formula  space group  case  functional  calculated smallest valence-to-conduction band gap at the same k-point [eV]  experiment
monoclinic SnC2O6  C2  -  HSE06@PBE  5.202  -
orthorhombic Zr2LaNaO6  Imm2  -  PBE  3.831  -
PbSiCl6  C2  -  B3PW91  5.125  -
ordered MoTe1.5S0.5  -  free-standing 2D crystal, biaxially strained in plane by +2.4%  r2SCAN  0.988  -
beta-gallia  C2/m  -  PBE  2.336  smallest direct gap 4.76 eV (β, monoclinic)
monoclinic ordered YGa0.5Al0.5O3  Cm  -  r2SCAN  4.574  -
monoclinic SnHfO4  P2_1/c  -  HSE06@PBE  4.364  -
orthorhombic Cu3AgO2  Cmce  (001) biaxial strain, ε = -2%  PBE  0.476  -
tetragonal ordered Hf0.5Ti0.5O2  P4/mmm  -  GW (G₀W₀@PBE)  2.748  -
orthorhombic LISe  -  -  PBE+rVV10L  1.602  band gap 2.86 eV (orthorhombic, direct)
CdZn2Te3  P3m1  +2% uniaxial strain along [1-100], other dimensions held  HSE06@PBE  1.366  -
rhombohedral Ga2S3 (gallium sesquisulfide)  R-3c  -  revPBE+D3(BJ)  0.936  Ga2S3 (monoclinic, Cc): band gap 3.05 eV (single crystal, 300 K, thermoreflectance)
hexagonal TiO2 (titania)  P6_222  -  AM05  3.479  TiO2 (anatase, I41/amd): smallest direct gap 3.5 eV
Cd2V2O7  C2/m  -1.2% biaxial strain in the (001) plane  r2SCAN  2.986  -
GeSi3  C2/m  +0.75% uniaxial strain along [100]  GFN1-xTB (tight binding)  0.675  -
wurtzite GaN  P63mc  -  HSEsol  3.195  band gap 3.4 eV (hexagonal)
ordered Ge0.5Sn0.5I2  -  free-standing 2D crystal  SCAN  2.555  -
trigonal Al2GaYN4  P3m1  cell parameters taken from InGaAl2N4  HSE06  3.740  -
cubic SiO2 (silicon dioxide)  Fd-3m  (111) biaxial strain, ε = +1%  PBE+D3(BJ)  6.270  unstrained SiO2 (P42/mnm): optical gap 8.75 eV (single crystal, 290 K, optical absorption threshold)
WS2 (tungsten disulphide)  -  free-standing 2D crystal, uniaxial Δa/a0 = +4.5%, with a the shortest lattice vector  PBE0@PBE  2.679  -
monoclinic Si2GeO6  C2  (010) biaxial strain, ε = -1.6%  r2SCAN  5.459  -
Mg2TiGeO6  R3  -  r2SCAN  3.893  -
Al6P5As  Pmm2  -  PBE  1.440  -
orthorhombic SnZrO4  Cmmm  (010) biaxial strain, ε∥ = -3%, ε⊥ = 0  GW (G₀W₀@LDA)  4.512  -
MgCdSSe  Pmm2  -  LDA  1.571  -
trigonal ordered Mg0.25Zn0.75O  P3m1  (0001) biaxial strain, ε = -1%  HSE06@PBE  2.995  Mg0.25Zn0.75O (alloy, P63mc): band gap 3.83 eV (film, optical absorption)
2H-WSe2  P63/mmc  -0.75% biaxial strain in the (0001) plane  PBE  1.620  unstrained WSe2 (P63/mmc): smallest direct gap 1.69 eV (0 K, reflectance of the A exciton)
AlCuI4  -  free-standing 2D crystal, biaxially strained in plane by +0.5%  GLLB-SC  2.503  -
rhombohedral ordered Ge2.5Si0.5N4  R-3m  -  PBE  2.095  -
monoclinic ordered Sn0.5Si0.5O2  P2  (100) biaxial strain, ε = -2.4%  PBEsol  2.133  -
LaAlO3  Imma  at 4.5 GPa  r2SCAN  4.381  LaAlO3 (perovskite, R-3c) at ambient pressure: band gap 5.6 eV
orthorhombic Ga2Ru  Fddd  -  r2SCAN  1.131  -